Calculated properties

According to DFT (r2SCAN), La₃Sb₃V₂O₁₄ (No. 1) has a largest single-site spin moment (m_max) of 2.610 μB. At the PBE+U level, HfVO₄ (No. 109) shows a largest single-site spin moment (m_max) of 1.013 μB. At the DFT (r2SCAN) level, manganese selenophosphate (No. 12) (using the MnPS₃ cell parameters) shows a largest single-site spin moment (m_max) of 4.245 μB. In the lab, unstrained MnPSe3 (R-3) shows an ordered moment of 4.74 μB (for Mn, 4.2 K, neutron powder diffraction). According to PBE+U, RbFeGeO₄ (No. 62) has a largest single-site spin moment (m_max) of 4.230 μB. At the DFT-PBE level, Ba₂TiVS₆ (No. 164) (biaxially strained by -1% in the (0001) plane) shows a largest single-site spin moment (m_max) of 0.271 μB, an E(ε) − E(0) of 1.643 meV atom⁻¹ and an average in-plane stress (σ_xx + σ_yy)/2 (tensile > 0) of -1.097 GPa. At the hybrid DFT (HSE06) level, kalininite (zinc thiochromite) (using the ZnAl₂S₄ cell parameters) shows a largest single-site spin moment (m_max) of 3.093 μB. At the DFT (LDA) level, GeCrTe₃ (No. 148) shows a largest single-site spin moment (m_max) of 3.430 μB. In experiments on GeCrTe3 (R-3), the ordered moment is 3 μB (layered van der Waals crystal, ferromagnetic, single crystal, for Cr, 10 K, magnetization). According to SCAN, nickel hexathiohypodiphosphate (No. 12) (+1% (001) biaxial strain, out-of-plane dimension fixed) has a largest single-site spin moment (m_max) of 1.386 μB. In experiments on unstrained NiPS3 (monoclinic layered honeycomb, C2/m), the ordered moment is 1.05 μB (for Ni, quoted from earlier experiment). At the hybrid DFT (HSE06) level, V₆O₇F₅ (No. 5) shows a largest single-site spin moment (m_max) of 1.527 μB. At the PBE+U level, CuCrO2 (C2/m) (at 20 GPa) shows a largest single-site spin moment (m_max) of 2.264 μB. As measured, CuCrO2 (R-3m) has an ordered moment of 2.8 μB (for Cr, give or take 0.2, the largest moment of an elliptical helix, at 5 K, by neutron diffraction, on a single crystal). According to DFT-PBE, BaCaFeNbO₆ (No. 216) (remark: doubtful) has a largest single-site spin moment (m_max) of 3.970 μB. According to DFT-PBEsol, Sr₂RuSnO₆ (No. 87) (remark: doubtful) has a largest single-site spin moment (m_max) of 1.055 μB. According to DFT (LDA), CdCoF₄ (No. 123) has a largest single-site spin moment (m_max) of 2.564 μB. According to PBE+U, Rb₃K₃NiO₄ (No. 186) has a largest single-site spin moment (m_max) of 1.770 μB. At the DFT (r2SCAN) level, NaCo₂Ga₃O₈ (No. 53) shows a largest single-site spin moment (m_max) of 3.030 μB. According to DFT (r2SCAN), LiCuV3O7 (P21/m) has a largest single-site spin moment (m_max) of 1.480 μB. At the hybrid DFT (HSE06) level, hexagonal perovskite rubidium nickel trichloride (biaxially strained by -2% in the (0001) plane) shows a largest single-site spin moment (m_max) of 1.622 μB. In the lab, unstrained RbNiCl3 (hexagonal, P63/mmc) shows an ordered moment of 1.5 μB (for Ni, 4.2 K). At the DFT (r2SCAN) level, NaVGe₃O₈ (No. 2) shows a largest single-site spin moment (m_max) of 1.810 μB. According to DFT (r2SCAN), La₂Mn₂O₃Se₂ (No. 139) (-3% strain along the [100] axis, no transverse cell relaxation) has a largest single-site spin moment (m_max) of 3.893 μB, an E(ε) − E(0) of 9.560 meV atom⁻¹ and a uniaxial stress (+ tensile, − compressive) of -5.888 GPa. Experiment gives unstrained La2Mn2O3Se2 (tetragonal layered, I4/mmm) an ordered moment of 4.5 μB (for Mn, neutron powder diffraction). According to PBE+U, Na₂CoMnO₄ (No. 13) has a largest single-site spin moment (m_max) of 3.190 μB. At the DFT-PBEsol level, copper cobalt tin sulphide (No. 42) shows a largest single-site spin moment (m_max) of 1.851 μB. According to DFT-PBE, Mn₄Si₃Sb₅ (No. 115) has a largest single-site spin moment (m_max) of 3.030 μB. At the AM05 level, Sr₂LaRuO₆ (No. 148) shows a largest single-site spin moment (m_max) of 1.885 μB. According to DFT (r2SCAN), Cs₃Co₂NiF₉ (No. 8) has a largest single-site spin moment (m_max) of 2.740 μB. At the DFT-PBE level, AgInV₂O₆ (No. 123) (P = 8 GPa) (remark: doubtful) shows a largest single-site spin moment (m_max) of 0.213 μB. At the r²SCAN+rVV10 level, MnFeC₂O₆ (No. 148) shows a largest single-site spin moment (m_max) of 4.253 μB. According to DFT-PBE, CdFe2O4 (I41/amd) (+1% biaxial strain in the (001) plane) has a largest single-site spin moment (m_max) of 3.758 μB. At the rSCAN level, a nanosheet of CrFeBr₆ (biaxial in-plane strain ε = -1.6%) (remark: not the ground state) shows a largest single-site spin moment (m_max) of 3.903 μB. At the RPBE level, chromium sesquioxide (No. 167) shows a largest single-site spin moment (m_max) of 2.458 μB. Experimentally, Cr2O3 (R-3c) has an ordered moment of 2.76 μB (for Cr, extrapolated to 0 K). At the DFT (r2SCAN) level, Tl₆Ti₂VF₁₈ (No. 164) shows a largest single-site spin moment (m_max) of 0.980 μB. According to hybrid DFT (HSE06), SmSbTe (P4/nmm) (+1.5% shear strain between [110] and [001]) (remark: doubtful: the run may have ended in a false, metastable or unconverged electronic or spin state) has a largest single-site spin moment (m_max) of 5.035 μB. According to DFT (r2SCAN), Ba₂LuCr₃O₈ (No. 123) has a largest single-site spin moment (m_max) of 2.730 μB.